Calculated properties

When rhombohedral Sb2SeTe2 in R3m (+2% [11-20] uniaxial strain, lateral dimensions fixed) is calculated with r²SCAN+rVV10, the computed smallest direct gap is 0.523 eV. Measurements on unstrained Sb2SeTe2 (alloy, R-3m) find a band gap of 0.42 eV (98 K, FTIR).
When monoclinic Mo4S5Se3 in Pm is calculated with GFN1-xTB (tight binding), the computed smallest direct gap is 1.509 eV.
When a two-dimensional crystal of gallium sesquisulfide is calculated with HSE06@PBE, the computed smallest direct gap is 1.595 eV.
When tetragonal Al2PAs in P-4m2 is calculated with HSE03, the computed smallest direct gap is 1.978 eV.
We ran rev-vdW-DF2 on YAl4N5 in R-3m (-1% biaxial strain in the (10-10) plane) and found that its computed smallest direct gap is 1.254 eV.
When InGaAl2Sb4 in P-4m2 is calculated with GW (G0W0 from PBE), the computed smallest direct gap is 0.828 eV.
We ran GW (G0W0 from PBE) on trigonal TiSiC2 in P3m1 (external pressure of 3 GPa) and found that its computed smallest direct gap is 1.752 eV.
We ran HSE06@PBE on orthorhombic MgHf2O5 in Cmcm (+2.25% [001] uniaxial strain) and found that its computed smallest direct gap is 6.562 eV.
When orthorhombic MgCd2S3 in Imm2 is calculated with DFT (PBEsol), the computed smallest direct gap is 1.676 eV.
We ran PBE+U on rhombohedral Li2TaAsO6 in R-3 and found that its computed smallest direct gap is 3.363 eV.
We ran HSE06 hybrid DFT on B6P in R-3m and found that its computed smallest direct gap is 3.484 eV.
When wurtzite gallium(III) phosphide (in the unit cell of AlP) is calculated with r2SCAN meta-GGA, the computed smallest direct gap is 1.667 eV. Experimentally, GaP (P63mc) has a band gap of 2.19 eV (nanostructure, film, 10 K, photoluminescence excitation).
We ran DFT (PBEsol) on rhombohedral Sc2GaAlO6 in R3 and found that its computed smallest direct gap is 4.396 eV.
We ran PBE+D3 on LiGaGe-type lithium zinc antimonide (external pressure of 1.5 GPa) and found that its computed smallest direct gap is 0.474 eV.
We ran DFT (PBEsol) on high quartz (silicon dioxide) (+0.75% [1-100] uniaxial strain) and found that its computed smallest direct gap is 5.726 eV. Experiment gives unstrained SiO2 (P42/mnm) an optical gap of 8.75 eV (single crystal, 290 K, optical absorption threshold).
When monoclinic ScGa2AlO6 in Cm (external pressure of 5 GPa) is calculated with HSE06 hybrid DFT, the computed smallest direct gap is 4.806 eV.